Formula; Symmetry; System; Functional; Remark; Result; observed
indium(I) selenide; No. 164; -; DFT (PBEsol); -; "density of states within about 0.2 eV of the Fermi energy 0.311 states/eV per atom; average v_F 9.125 10⁵ m/s"; -
B2Co2La; No. 70; -; r²SCAN+rVV10; doubtful: the average over energy may be far from the value at the Fermi level itself, and can even change the other way; density of states within about 0.2 eV of the Fermi energy 0.435 states/eV per atom; -
CCaNi; No. 131; -; SOGGA; -; "density of states within about 0.2 eV of the Fermi energy 0.424 states/eV per atom; VRH shear modulus G 48.39 GPa; Hill-averaged Young's modulus 125.5 GPa; C11 310.7 GPa; C12 30.72 GPa; C13 47.60 GPa"; -
ZnZr; P4/nmm; -; HSE06 hybrid DFT; -; "density of states within about 0.2 eV of the Fermi energy 0.522 states/eV per atom; average v_F 4.768 10⁵ m/s"; -
Li2AgZn; P4/mmm; at 6 GPa; HSE06 hybrid DFT; -; density of states within about 0.2 eV of the Fermi energy 0.268 states/eV per atom; -
Cu2MgY; No. 123; constrained to the MgScCu2 lattice; SCAN; -; "density of states within about 0.2 eV of the Fermi energy 0.480 states/eV per atom; average v_F 6.373 10⁵ m/s"; -
In3Te; No. 166; -; r2SCAN meta-GGA; -; "density of states within about 0.2 eV of the Fermi energy 0.384 states/eV per atom; average v_F 9.569 10⁵ m/s; intraband plasma frequency ω_p (isotropic average) 5.968 eV; c-axis unscreened plasma energy 6.206 eV; bulk resistivity × MFP, directional mean 14.75 10⁻¹⁶ Ω m²; in-plane ρλ product 15.55 10⁻¹⁶ Ω m²"; -
ordered Sn0.875Ge0.125; No. 121; -; AM05; -; density of states within about 0.2 eV of the Fermi energy 0.515 states/eV per atom; -
ordered Zr0.5Hf0.5Ru; No. 225; -; TM; -; "density of states within about 0.2 eV of the Fermi energy 0.206 states/eV per atom; average v_F 4.838 10⁵ m/s"; -
CoCu2In2; No. 156; external pressure of 8 GPa; DFT (PBEsol); -; "density of states within about 0.2 eV of the Fermi energy 0.696 states/eV per atom; DOS spin polarization near E_F -13.14 %"; -
ordered InP0.5Sb0.5; No. 12; -; DFT (PBEsol); -; "density of states within about 0.2 eV of the Fermi energy 0.477 states/eV per atom; average v_F 7.846 10⁵ m/s; VRH shear modulus G 22.99 GPa; Hill-averaged Young's modulus 61.83 GPa; Poisson's ratio (Hill) 0.345; polycrystalline longitudinal sound velocity 3.817 km s⁻¹"; -
LaMn2Si2; No. 139; -; DFT (PBEsol); -; "density of states within about 0.2 eV of the Fermi energy 0.597 states/eV per atom; DOS spin polarization near E_F -2.99 %; largest local spin magnetic moment μ_spin 1.783 Bohr magnetons"; ordered moment 2.4 μB (for Mn, roughly, the total moment in a canted structure, at 2 K, by neutron diffraction)
HfS2Se2Sn; No. 8; -; r²SCAN+D3(BJ); -; density of states within about 0.2 eV of the Fermi energy 0.081 states/eV per atom; -
AuZr3; No. 123; -; HSE06 hybrid DFT; -; "density of states within about 0.2 eV of the Fermi energy 0.540 states/eV per atom; average v_F 3.726 10⁵ m/s"; -
CuGe2La2Ni; No. 187; -; DFT-LDA; -; density of states within about 0.2 eV of the Fermi energy 0.631 states/eV per atom; -
PdRh; No. 123; -; r²SCAN+rVV10; -; "density of states within about 0.2 eV of the Fermi energy 1.622 states/eV per atom; average v_F 3.653 10⁵ m/s"; -
S2Se4V2Zr; No. 5; -; HSE06 hybrid DFT; -; "density of states within about 0.2 eV of the Fermi energy 0.214 states/eV per atom; DOS spin polarization near E_F 56.87 %; largest local spin magnetic moment μ_spin 1.621 Bohr magnetons"; -
nickel(II) telluride; No. 166; ε = +2% along [1-100], all other strain components zero; DFT-LDA; -; "density of states within about 0.2 eV of the Fermi energy 0.692 states/eV per atom; average v_F 4.964 10⁵ m/s"; -
CuGaZn; No. 129; -; DFT (PBEsol); -; "density of states within about 0.2 eV of the Fermi energy 0.317 states/eV per atom; intraband plasma frequency ω_p (isotropic average) 8.668 eV; basal-plane Drude plasma energy ħω_p 8.985 eV; c-axis unscreened plasma energy 7.995 eV; bulk resistivity × MFP, directional mean 7.967 10⁻¹⁶ Ω m²; in-plane ρλ product 7.484 10⁻¹⁶ Ω m²"; -
La2PtTe; No. 166; -; HSE03; -; "density of states within about 0.2 eV of the Fermi energy 0.383 states/eV per atom; average v_F 2.580 10⁵ m/s"; -
NiPd2Ta; No. 123; -; r²SCAN-L; -; "density of states within about 0.2 eV of the Fermi energy 1.364 states/eV per atom; average v_F 1.931 10⁵ m/s; DOS spin polarization near E_F 39.33 %; largest local spin magnetic moment μ_spin 0.330 Bohr magnetons"; -
ordered Sn0.4Si0.1Ge0.5; No. 8; -; AM05; -; density of states within about 0.2 eV of the Fermi energy 0.037 states/eV per atom; -
IrTi4; No. 87; -; r2SCAN meta-GGA; -; density of states within about 0.2 eV of the Fermi energy 1.225 states/eV per atom; -
Lu2AsBi; R-3m; +2.4% biaxial strain in the (0001) plane, other dimensions held; PBEsol+D3; -; "density of states within about 0.2 eV of the Fermi energy 0.167 states/eV per atom; average v_F 6.658 10⁵ m/s"; -
cubic Laves phase Co2Nb; -; +2% isotropic strain within the (001) plane; LDA (VWN); -; density of states within about 0.2 eV of the Fermi energy 1.639 states/eV per atom; -
NiAs-type IrSn; P63/mmc; +1.5% biaxial strain in the (11-20) plane; r2SCAN meta-GGA; -; "density of states within about 0.2 eV of the Fermi energy 0.361 states/eV per atom; average v_F 8.387 10⁵ m/s; E(ε) − E(0) 5.507 meV atom⁻¹; average in-plane normal stress (+ tensile, − compressive) 2.949 GPa"; -
AsBiSb2Sc4; No. 10; -2.4% isotropic strain within the (001) plane; r2SCAN meta-GGA; -; "density of states within about 0.2 eV of the Fermi energy 0.158 states/eV per atom; E(ε) − E(0) 10.69 meV atom⁻¹; average in-plane normal stress (+ tensile, − compressive) -2.954 GPa"; -
ordered ScP0.25As0.75; No. 65; +3% strain applied along the [010] axis; HSE06 hybrid DFT; -; "density of states within about 0.2 eV of the Fermi energy 0.078 states/eV per atom; E(ε) − E(0) 9.773 meV atom⁻¹; uniaxial stress (+ tensile, − compressive) 4.967 GPa"; -
B2Hf4InP; No. 187; constrained to the Nb4InB2P lattice; r²SCAN+D3(BJ)+SOC; -; density of states within about 0.2 eV of the Fermi energy 0.424 states/eV per atom; -
Ga4HfW; No. 216; -; HSE06 hybrid DFT; -; density of states within about 0.2 eV of the Fermi energy 0.646 states/eV per atom; -
CoIn2Sc3; No. 123; -2.4% isotropic strain within the (110) plane; DFT-LDA; doubtful; density of states within about 0.2 eV of the Fermi energy 0.714 states/eV per atom; -
NiPtTiZn; No. 119; -0.75% strain applied along the [100] axis; r2SCAN meta-GGA; doubtful: the average over energy may be far from the value at the Fermi level itself, and can even change the other way; density of states within about 0.2 eV of the Fermi energy 0.442 states/eV per atom; -